brownmillerite In2Sr2O5, -1% uniaxial deformation along [001]; AM05; calculated lowest direct bandgap: 1.014 eV
Al3GaN4 (#166), (0001) biaxial strain, ε = -1%; TM; calculated lowest direct bandgap: 4.227 eV; vs lab value: Al0.75Ga0.25N (alloy, wurtzite, P63mc): band gap 5.25 eV (film, 300 K, deep-UV photoluminescence)
VGaBa2O6 (#225), at the lattice parameters of Ba2GaTaO6; GW (G0W0 from HSE06); calculated lowest direct bandgap: 2.835 eV
Ge2TiF8 (#12); DFT-LDA (remark: doubtful: it relaxed to a cell whose proportions differ from the given one's by over 8%); calculated lowest direct bandgap: 2.424 eV
Al5AsSb4 (R3m), +1.5% shear strain between [0001] and [11-20]; mBJ; calculated lowest direct bandgap: 1.056 eV
K4HClBr2 (#10); hybrid DFT (HSE06); calculated lowest direct bandgap: 5.033 eV
PtSn2S4Se2 (#156); DD-r2SCANH; calculated lowest direct bandgap: 2.154 eV
CdNa2SiSe4 (#82); hybrid DFT (HSE06); calculated lowest direct bandgap: 3.087 eV
La2Ga2TeSe3 (Pm); BLYP; calculated lowest direct bandgap: 1.071 eV
Rb4CsCl5 (#71); hybrid DFT (HSE06); calculated lowest direct bandgap: 6.190 eV
Hg3S2Se (#15); hybrid DFT (HSE06); calculated lowest direct bandgap: 2.363 eV
GeSi4 (#12); hybrid DFT (HSE06); calculated lowest direct bandgap: 1.522 eV
Zn2MgN2 (#164); hybrid DFT (HSE06); calculated lowest direct bandgap: 1.471 eV
InCsTe2 (#119); hybrid DFT (HSE06); calculated lowest direct bandgap: 1.486 eV
AlGaCu2Se4 (#82); ωB97X; calculated lowest direct bandgap: 6.121 eV
Pt2Ge2TeS (P21); AM05; calculated lowest direct bandgap: 0.787 eV
Cd2ZnMgTe4 (#8), (010) biaxial strain, ε = -3%; GLLB-SC; calculated lowest direct bandgap: 1.790 eV
Al2GaN3 (#156), (0001) biaxial strain, ε = +2%; DD-r2SCANH; calculated lowest direct bandgap: 4.800 eV; vs lab value: Al2GaN3 (alloy, P63mc): band gap 4.87 eV (film, optical transmittance and reflectance)
Al3GaS4Se2 (Cm); DFT-LDA; calculated lowest direct bandgap: 2.456 eV
As3AlN4 (#160); DFT (r2SCAN); calculated lowest direct bandgap: 0.506 eV
Ba2CN2F2 (#164); B1WC; calculated lowest direct bandgap: 5.042 eV
CdSn2Te2Se (C2), on the lattice of PbSn2Te2Se; hybrid DFT (HSE06) (remark: doubtful); calculated lowest direct bandgap: 0.367 eV
Al3Ga2P3As2 (#44); RS-DDH; calculated lowest direct bandgap: 2.243 eV
AlBN2 (#115); hybrid DFT (HSE06); calculated lowest direct bandgap: 4.508 eV